Simulation summary

Task: estimate the PET-OMAD-S+D3(BJ) (machine-learned potential) result for orthorhombic W2S3Te in Pmn21, no. 31.
Answer: lowest optical phonon at the zone centre (negative if imaginary) 30.62 cm⁻¹

Task: estimate the PBEsol result for a (11-20) slab of rhombohedral Al2In3P5 in R3m, no. 160 (film 6.1 angstroms in thickness).
Answer: electron affinity 4.8 eV

Q: What does PBE give for neutral antisite Ga on the P sublattice in cubic GaIn3P4 in P-43m, no. 215 (cell size N_atoms = 32) (remark: doubtful: the moment doesn't fit the electron count, so bands are partly filled on this k-mesh)?
A: The net spin moment of the cell is 0.887 μB and the largest spin moment on one atom is 0.128 μB.

Task: estimate the PET-OMAD-S (machine-learned potential) result for orthorhombic SnCdCu2Te2S2 in Fmm2, no. 42.
Answer: energy of mixing from Cu2CdSnTe4 and Cu2CdSnS4 in the I-42m structure 36.11 meV/atom

Task: estimate the HSE06@PBE result for the (001) surface of CsI3 in Pnma (5.0 Å film).
Answer: calculated band gap 3.0 eV
Experiment gives bulk CsI3 (Pnma) a band gap of 1.79 eV (single crystal).

Q: What does PBEsol give for a neutral missing Pt atom (site 1 of 2) in hexagonal Pt6RhIr in P-6m2, no. 187 (cell size N_atoms = 24)?
A: The density of states within about 0.4 eV of the Fermi level is 1.576 states/eV per atom.

Task: estimate the PBEsol result for the (001) surface of rock-salt ZrN in Fm-3m (11.4 Å film).
Answer: mean distance to the nearest neighbour 2.229 Å, distance between the film's outermost nuclei 9.212 Å and shortest distance between two atoms 2.159 Å

Q: What does r2SCAN give for Ta9FeCoS6 in P-6 (remark: doubtful)?
A: The volume is 18 Å³/atom.

Q: What does r2SCAN+rVV10 give for an Ag-on-Na substitution in monoclinic Be2Na2O3 in P21/c, no. 14 (1 in every 8 substituted) (remark: doubtful: it includes the strain energy of another functional's geometry)?
A: The substitution energy is 3.0 eV.

Task: estimate the r2SCAN+D3(BJ) result for rhombohedral B4N3P in R-3m, no. 166.
Answer: lattice constant a 5.148 Å, lattice constant c 23.19 Å, density 2.176 g/cm³, mean distance to the nearest neighbour 1.509 Å and mean spacing of the layers 3.865 Å

Task: estimate the LDA result for the (11-20) surface of ilmenite-type MgSnO3 in R-3 (5.2 Å film).
Answer: ionization potential 7.1 eV

Q: What does PBE give for a C-on-N substitution (site 4 of 4) in alpha-Si3N4 (1 in every 16 substituted)?
A: The largest spin moment on one atom is 0.543 μB.

Q: What does MS2 give for AlB2-type TiB2 in P6/mmm?
A: The density of states within about 0.4 eV of the Fermi level is 0.126 states/eV per atom.

Task: estimate the PBE result for a (110) slab of fcc Cu (film 7.5 angstroms in thickness).
Answer: surface energy 1.9 J/m2
In experiments on Cu (Fm-3m), the mean surface energy is 1.72 J/m² (polycrystal).

Task: estimate the PBEsol result for a Bi-on-Ti substitution in cubic TiZrBa2O6 in Fm-3m, no. 225 (1 in every 4 substituted).
Answer: calculated widest gap near the Fermi level 0.885 eV and calculated gap between filled and empty levels 0.000 eV
Experiment gives undoped TiZrBa2O6 (alloy, Pm-3m) a band gap of 3.3 eV (diffuse reflectance).

Task: estimate the PBE result for monoclinic TaTiGeSi3 in C2, no. 5.
Answer: formation energy -0.4 eV/atom

Q: What does PBEsol give for a (110) slab of tetragonal Al2Ru in I4/mmm, no. 139 (film 8.8 angstroms in thickness)?
A: The work function is 4.5 eV.

Task: estimate the PBEsol result for an As-on-Sn substitution in tetragonal SnInAg6 in P4/mmm, no. 123 (+3% biaxial strain in the (001) plane, 1/4 doping) (remark: doubtful).
Answer: density of states within about 0.4 eV of the Fermi level 0.267 states/eV per atom

Q: What does PBEsol give for orthorhombic Ti3SrBa2O9 in Cmmm, no. 65 (remark: doubtful)?
A: The hole mass (harmonic mean over directions) is 1.137 m_e.

Task: estimate the WC result for the (10-10) surface of wurtzite ZnS in P63mc (9.8 Å film).
Answer: ionization potential 6.0 eV
When ZnS (phase not stated) is measured, the ionisation energy is 7.5 eV.

Task: estimate the LDA result for the (10-10) surface of LiCl in P63mc (6.8 Å film) (remark: doubtful: it includes the strain energy of another functional's geometry).
Answer: surface energy 0.3 J/m2

Q: What does PET-OMat-S (machine-learned potential) give for rhombohedral TiHf4N5 in R-3m, no. 166?
A: The formation energy is -1.8 eV/atom.

Task: estimate the WC result for a (100) slab of tetragonal Ga2BaLi2 in I4/mmm, no. 139 (film 4.9 angstroms in thickness).
Answer: work function 1.6 eV

Q: What does optB88-vdW give for a Sb-on-Sn substitution in rhombohedral SnGe in R-3m, no. 166 (1 in every 14 substituted)?
A: The density of states within about 0.4 eV of the Fermi level is 0.198 states/eV per atom.

Task: estimate the PBE result for a (100) slab of ThCr2Si2-type Pd2LaAs2 (film 4.3 angstroms in thickness).
Answer: mean distance to the nearest neighbour 2.592 Å, distance between the film's outermost nuclei 3.344 Å and shortest distance between two atoms 2.487 Å

Task: estimate the PBEsol result for monoclinic WHfO5 in Pm, no. 6.
Answer: lattice constant a 3.875 Å, lattice constant b 3.795 Å, lattice constant c 6.558 Å, density 7.710 g/cm³, mean distance to the nearest neighbour 1.895 Å and mean distance from W to its 6 nearest neighbours 1.920 Å

Q: What does MS2 give for a neutral P interstitial in Ga3AlP2As2 in R3m (32-atom cell, from the pure elements) (remark: doubtful: it includes the strain energy of another functional's geometry)?
A: The formation energy is 3.2 eV.

Task: estimate the PBE result for rock-salt HfN.
Answer: lattice constant a 4.549 Å, density 13.59 g/cm³, mean distance to the nearest neighbour 2.274 Å and shortest distance between two atoms 2.274 Å
When it is measured, a = 4.52 Å (fcc) and the density is 13.94 g/cm³ (cubic, theoretical (X-ray) density).

Task: estimate the PBE result for rhombohedral NbBiAgLiO6 in R3, no. 146.
Answer: volume 13 Å³/atom

Task: estimate the r2SCAN result for a (100) slab of tetragonal Ni2RuSi6 in I4/mmm, no. 139 (film 3.9 angstroms in thickness).
Answer: calculated band gap 0.0 eV

Task: estimate the PBEsol result for the (100) surface of FePdNi2 in I4/mmm (3.6 Å film).
Answer: mean distance to the nearest neighbour 2.429 Å, distance between the film's outermost nuclei 2.246 Å and shortest distance between two atoms 2.400 Å

Task: estimate the SevenNet-l3i5 (machine-learned potential) result for the (11-20) surface of TlInP2 in R3m (6.4 Å film).
Answer: surface energy 0.4 J/m2